[PET-OMAD-S (machine-learned potential)] A15 Nb3Pt (No. 223), +3% (111) biaxial strain, out-of-plane dimension fixed: strain energy = 38.53 meV atom⁻¹, average in-plane stress (tensile positive) = 11.49 GPa
[DFT-r2SCAN] MnS (No. 166), uniaxial strain ε = +1.6% along [0001]: largest local magnetic moment (spin contribution) = 4.350 μ_B, strain energy = 1.573 meV atom⁻¹, uniaxial stress σ (positive in tension) = 1.841 GPa [expt.: unstrained MnS (Fm-3m): ordered moment 4.54 μB (for Mn, at 4.2 K, by neutron diffraction)]
[DFT-r2SCAN] alpha-alane (AlH3) (remark: without LO-TO splitting): highest Γ-point phonon frequency = 2072 cm^-1
[DFT-PBE] ZrO2 (P42/nmc): CBM effective mass = 0.79 m_e